DFT results

Formula & Symmetry & System & experiment & Theory & Remark & Result \\
\hline
LiK$_2$AgO$_2$ & I4/mmm, no. 139 & - & - & PBEsol & - & long-wavelength refractive index (mean over directions) 1.874 \\
Ni8Sn & I4/mmm & +3% biaxial strain in the (001) plane & - & PBEsol & - & volume 11.5 Å³ per atom \\
Cr$_2$Ga & I4/mmm, no. 139 & - & - & PBEsol+DMFT & - & largest lasting moment of a d shell in the paramagnet 0.270 μB; largest instantaneous moment of a d shell 1.969 μB; mass enhancement of the quasiparticles 1.346 \\
Na$_3$Sr$_3$AsSb$_2$ & P-62m, no. 189 & 6 GPa & - & r2SCAN & - & volume 26.6 Å³ per atom \\
marcasite FeTe2 & Pnnm & - & a = 5.29, b = 6.27, c = 3.86 Å (on the paper's own axes), density 8.094 g/cm³ (300 K) & r2SCAN & - & lattice constant a 5.243 Å; lattice constant b 6.241 Å; lattice constant c 3.877 Å; density 8.142 g/cm³; mean distance to the nearest neighbour 2.552 Å; shortest distance from Te to its first shell of neighbours 2.552 Å \\
A15 niobium-germanium & - & under uniaxial strain of +1.5% in the [110] direction & unstrained Nb3Ge (Pm-3n): band gap 0 eV (a metal, no gap) & PBEsol & - & computed band gap 0.00 eV \\
Pd$_5$In & R32, no. 155 & - & - & LDA & - & density of states within about 0.2 eV of the Fermi level 0.910 states/eV per atom \\
Sc$_3$Y$_2$GaN$_6$ & P3m1, no. 156 & - & - & HISS & - & computed smallest direct gap 2.933 eV; hole mass (harmonic mean over directions) 0.398 m_e \\
Hg$_2$Zn$_3$S$_2$Te$_3$ & R3m, no. 160 & -1% (10-10) biaxial strain & - & r2SCAN & - & strain normal to the (10-10) plane 1.030 % \\
Hf2MoPd & Fm-3m & - & - & r2SCAN & - & bulk modulus 173 GPa \\
HfTiNi$_2$Ge$_2$ & R3m, no. 160 & - & - & HISS & - & computed band gap 0.74 eV \\
Sr2LaFeO6 & Fm-3m & - & - & HSEsol & not the ground state & magnetic moment 0.30 μB per atom \\
Zr$_2$MgAl & Cmmm, no. 65 & - & - & PET-OMAD-S (machine-learned potential) & - & volume 19.9 Å³ per atom \\
HgAlGaSe2 & C2/m & - & - & PBEsol & - & computed band gap 1.14 eV \\
CuPdAs & P4/nmm, no. 129 & - & - & HSE06 & doubtful: the cell is unstable against strain in DFT & elastic constant C11 155.1 GPa; elastic constant C12 138.2 GPa; elastic constant C13 101.0 GPa; elastic constant C33 217.7 GPa; elastic constant C44 -28.40 GPa \\
KNaH$_4$N$_2$ & Pm, no. 6 & - & - & r2SCAN & doubtful: the cell and its end members may not have kept one structure & energy of mixing from KH2N and NaH2N in the P21/m structure 24.84 meV/atom \\
SnZnS2 & R3m & +1.5% biaxial strain in the (0001) plane & - & LC-ωPBE & - & computed smallest direct gap 5.947 eV \\
Cs$_2$PbZn$_2$Te$_4$ & C2/m, no. 12 & - & - & r2SCAN & doubtful & hole mass (harmonic mean over directions) 0.923 m_e \\
InAl$_2$PAs$_2$ & I-4m2, no. 119 & uniaxially strained by -3% along [110], zero transverse strain & - & r2SCAN & - & energy relative to the unstrained cell 7.631 meV/atom; uniaxial stress, positive in tension -3.449 GPa \\
NaBeP & P4/nmm, no. 129 & - & - & r2SCANh & - & computed smallest direct gap 2.519 eV \\
K$_2$CaCdBiSb & I2$_1$2$_1$2$_1$, no. 24 & - & - & PBEsol & - & shear modulus (Hill average) 12.31 GPa; Young's modulus (Hill average) 31.04 GPa; highest zone-centre vibration of the computed cell 202.6 cm⁻¹; energy of mixing from K2CaCdSb2 and K2CaCdBi2 in the P-4m2 structure 1.189 meV/atom; Poisson's ratio (Hill average) 0.261; longitudinal speed of sound in a polycrystal 2.904 km/s \\
Ni$_3$In$_2$Sb & P6/mmm, no. 191 & - & - & r2SCAN+SOC & - & density of states within about 0.2 eV of the Fermi level 0.655 states/eV per atom \\
barium aluminum niobate & Fm-3m, no. 225 & under uniaxial strain of +1% in the [111] direction & - & PBEsol & without LO-TO splitting & highest zone-center phonon 753 cm⁻¹ \\
aluminum arsenate & P2$_1$, no. 4 & - & - & r2SCAN & without LO-TO splitting & highest zone-center phonon 1107 cm⁻¹ \\
K$_2$Sn$_2$Se$_5$S & P1, no. 1 & - & - & PBEsol & - & lowest optical phonon at the zone centre (negative if imaginary) 45.61 cm⁻¹ \\
Sr$_2$Si$_3$GeO$_{10}$ & P-1, no. 2 & - & - & HSE06+BSE & - & binding energy of the lowest direct exciton 0.924 eV; refractive index at 589 nm with excitons 1.876 \\
MoCo$_2$ & Fd-3m, no. 227 & - & - & r2SCAN+rVV10 & - & formation energy 0.06 eV per atom \\
Cu$_2$GeSSe$_2$ & Cmc2$_1$, no. 36 & +1.2% (010) biaxial strain & - & vdW-DF-C09 & - & volume 21.1 Å³ per atom \\
Sr$_2$PtH$_4$ & I4/mmm, no. 139 & under biaxial strain of +2% in the (001) plane, other dimensions fixed & - & SevenNet-l3i5 (machine-learned potential) & - & energy relative to the unstrained cell 3.463 meV/atom; mean in-plane stress, positive in tension 1.802 GPa \\
InGa$_6$P$_7$ & Imm2, no. 44 & - & - & AM05 & doubtful: it includes the strain energy of another functional's geometry & formation energy -0.37 eV per atom \\
LaPd5P & P4/mmm & - & - & HISS+SOC & - & volume 17.0 Å³ per atom \\
Li$_4$NCl & R-3m, no. 166 & +0.5% (0001) biaxial strain & - & PBEsol & without LO-TO splitting & highest zone-center phonon 621 cm⁻¹ \\